Simulation summary

| crystal | space group | theory | volume in the random-phase approximation [A^3/atom] | experiment |
|---|---|---|---|---|
| half-Heusler lithium zinc antimonide | - | the RPA on the volume (on PBEsol's orbitals) | 21.21 | - |
| Cs$_2$AgBi | Cmcm | the RPA on the volume (on PBEsol's orbitals) | 42.80 | - |
| Na2SnTeO6 | P21/c | the RPA on the volume (on PBEsol's orbitals) | 11.39 | volume 11.35 Å³/atom (diffraction) |
| ilmenite-type lithium metaarsenate | - | the RPA on the volume (on PBEsol's orbitals) | 9.53 | volume 9.48 Å³/atom (diffraction) |
| NaCuV$_2$O$_6$ | C2/c | the RPA on the volume (on PBEsol's orbitals) | 13.32 | - |
| MgSn$_2$F$_6$ | P2$_1$/c | the RPA on the volume (on PBEsol's orbitals) | 17.20 | - |
| Fr$_2$IBr$_5$ | C2/m | the RPA on the volume (on PBEsol's orbitals) | 38.65 | - |
| SrLaTcN$_4$ | Pnma | the RPA on the volume (on PBEsol's orbitals) | 15.59 | - |
| Rb$_2$PdBr$_3$F | Amm2 | the RPA on the volume (on PBEsol's orbitals) | 30.20 | - |
| Li$_3$BiO$_4$ | C2/m | the RPA on the volume (on PBEsol's orbitals) | 10.25 | - |
| Na4SiO4 | P-1 | the RPA on the volume (on PBEsol's orbitals) | 12.78 | volume 12.71 Å³/atom (diffraction) |
| β-Mg3As2 | P-3m1 | the RPA on the volume (on PBEsol's orbitals) | 21.25 | Mg3As2 (Pn-3m): volume 22.70 Å³/atom (diffraction) |
| chalcopyrite copper aluminium disulphide | - | the RPA on the volume (on PBEsol's orbitals) | 18.56 | volume 18.38 Å³/atom (diffraction) |
| Li$_5$PO | C2/m | the RPA on the volume (on PBEsol's orbitals) | 11.64 | - |
| Li$_2$MgF$_4$ | P4$_1$22 | the RPA on the volume (on PBEsol's orbitals) | 10.06 | - |
| Fr$_4$HgSb$_2$ | R$\bar{3}$m | the RPA on the volume (on PBEsol's orbitals) | 54.91 | - |
| rock-salt MgSe | Fm-3m | the RPA on the volume (on PBEsol's orbitals) | 20.27 | - |
| BeMoN$_2$ | R3m | the RPA on the volume (on PBEsol's orbitals) | 8.82 | - |
| ZnTiN$_2$ (zinc titanium nitride) | I$\bar{4}$2d | the RPA on the volume (on PBEsol's orbitals) | 12.14 | - |
| Li$_4$GeO$_4$ (lithium orthogermanate) | Cmcm | the RPA on the volume (on PBEsol's orbitals) | 9.59 | volume 9.60 Å³/atom (diffraction) |
| Rb$_2$ScInBr$_6$ | Fm$\bar{3}$m | the RPA on the volume (on PBEsol's orbitals) | 37.25 | - |
| Na3MgNbO5 | P-1 | the RPA on the volume (on PBEsol's orbitals) | 11.42 | - |
| Ba$_2$BiAt | P6$_3$/mmc | the RPA on the volume (on PBEsol's orbitals) | 47.04 | - |
| β-sodium azide | - | the RPA on the volume (on PBEsol's orbitals) | 14.38 | - |